Simulation summary

rigid-ion Morse (force field) predicts that Ba3MgO4 (Pmmm) has a lowest zone-center optical phonon frequency (negative if imaginary) of -248.7 1/cm. HSE06 predicts that Ir7Sn (Fm-3m, cubic) (remark: without LO-TO splitting) has an ω_max(Γ) of 227 1/cm. HSE06 gives SrLa2AlN (P4/mmm, tetragonal) a bulk modulus B of 61 GPa. Hartree-Fock predicts that Ca2SrCl6 (P-62m) (on the lattice of Ca2SrBr6) has a computed minimum vertical band gap of 12.02 eV. rVV10 predicts that InGa3Te3Se (P3m1) (-0.75% biaxial strain in the (0001) plane) has a lowest zone-center optical phonon frequency (negative if imaginary) of 16.59 1/cm. HISS gives Sr2Mg3O5 (Immm, orthorhombic) (uniaxial strain ∥ [001]: +1.6%) (remark: without LO-TO splitting) an ω_max(Γ) of 605 1/cm. HSE06 gives IrCo7 (Fm-3m, cubic) (constrained to the IrRh7 lattice) a computed bandgap of 0.00 eV. PBEsol gives orthorhombic Cu2GeSe3 (Imm2, orthorhombic) ((010) in-plane biaxial strain of -0.5%) a cell volume per atom of 21.0 A^3/atom. In experiments on unstrained Cu2GeSe3 (Cc), the volume is 21.48 Å³/atom (293 K, diffraction). PBEsol predicts that ordered Cd0.5Zn0.5O (C222, orthorhombic) (remark: doubtful: two programs disagree under PBEsol) has a lattice thermal conductivity (κ_xx + κ_yy + κ_zz)/3 at 300 K of 9.568 W/mK and an average lattice thermal conductivity of the isotopically pure crystal at 300 K of 9.911 W/mK. optB86b-vdW gives AgAu5In (Cm, monoclinic) (remark: doubtful: it includes the strain energy of another functional's geometry) a formation energy referenced to the C2/m phases of Ag6In and Au6In of -28.38 meV atom⁻¹. vdW-DF3-opt2 predicts that HfRe (Pm-3m, cubic) (constrained to the TiRe lattice) has a N(E) within ~0.2 eV of E_F of 0.534 states/eV per atom and a mean Fermi velocity ⟨v_F⟩ of 9.202 10⁵ m/s. PBEsol gives PbSi7C8 (F-43m, cubic) a hole effective mass (harmonic mean over directions) of 0.728 m₀, a G_VRH of 153.5 GPa, a polycrystalline Young's modulus (Hill) of 367.1 GPa, a c11 of 344.7 GPa and a c12 of 128.9 GPa.